{"compound": "FeLiO4P", "space_group": "Pnma, No. 62", "system": "ion: Li, by: vacancy", "method": "the learned potential PET-OMat (on structures that it relaxed and DFT didn't)", "activation energy for Li vacancy hopping (machine-learned force field) [eV]": 0.29}
{"compound": "Mg3O4Zn", "space_group": "I4/mmm, No. 139", "system": "density: 18, kelvin: 300, masses: electron 0.34 hole 3.21", "method": "py-sc-fermi", "common logarithm of the number of mobile holes per cubic centimetre at 300 K": 15.8}
{"compound": "perovskite KNiF3", "space_group": "Pm-3m", "method": "r2SCAN", "net spin moment [μ_B/atom]": 0.0}
{"compound": "wurtzite OZn", "method": "r2SCAN", "p-type pinning energy relative to the VBM [eV]": -0.01, "n-type doping limit below the CBM [eV]": -1.93}
{"compound": "rhombohedral Cl3CsGe", "method": "r2SCAN", "cost of alternating chains (X) in r2SCAN [eV/Å²]": 0.28, "cost of alternating along a chain (X) in r2SCAN [eV/Å²]": 7.1, "least force constant against tilts in r2SCAN [eV/Å² for each anion that moves]": 0.34}
{"compound": "rutile GeO2", "space_group": "P42/mnm, No. 136", "method": "r2SCAN", "formation enthalpy [eV per atom]": -1.8, "observed": "formation enthalpy -580.1 kJ/mol (298.15 K)"}
{"compound": "MgZnS2", "space_group": "P-4m2", "method": "r2SCAN", "net spin moment [μ_B/atom]": 0.0}
{"compound": "LiEuN", "space_group": "P42/mmc", "system": "low: 30, high: 60, field: 5", "method": "r²SCAN+U", "temperature of maximum entropy change [K]": 56}